First-principles data

Experimentally, EuSe (Fm-3m) has a formation enthalpy of -392.4 kJ/mol, or -2.033 eV/atom (rock-salt, 298 K). Within rev-vdW-DF2, rock-salt EuSe in Fm-3m is found to have a ΔHf of -2.10 eV atom⁻¹.
Within BEEF-vdW, B20 cobalt monosilicide is found to have an atomic volume of 10.9 A^3/atom.
When PbAlO4B (Pnma) is measured, a = 6.921, b = 5.713, c = 8.021 Å (295 K, powder neutron diffraction, on the paper's own axes). mullite-type PbAlO4B was studied in DFT-PBE, where its lattice parameter a equals 7.161 Å, its lattice parameter b equals 5.824 Å and its lattice parameter c equals 8.115 Å.
Within revPBE, YbKSiS4 in No. 4 is found to have a spin moment per Yb atom of 0.55 μB.
Measurements on InVO4 (Cmcm) find a = 5.758, b = 8.53, c = 6.587 Å (powder X-ray diffraction, on the paper's own axes). Within SCAN, orthorhombic indium vanadate is found to have a lattice parameter a of 5.734 Å, a lattice parameter b of 8.494 Å and a lattice parameter c of 6.628 Å.
Ba2RbP5O15 in No. 7 was studied in HSEsol, where its theoretical electronic band gap equals 7.16 eV.
manganese dibromide in No. 164 was studied in HSEsol (remark: in its own antiferromagnetic order), where its net magnetic moment μ equals 0.00 μB/atom.
In experiments on SnCdTl2Se4 (I-42m), the band gap is 1.39 eV (optical). SnCdTl2Se4 in No. 121 (on the r2SCAN+rVV10 structure) was studied in G₀W₀@r2SCAN, plus r2SCAN's shift by spin-orbit coupling, where its theoretical electronic band gap equals 1.33 eV.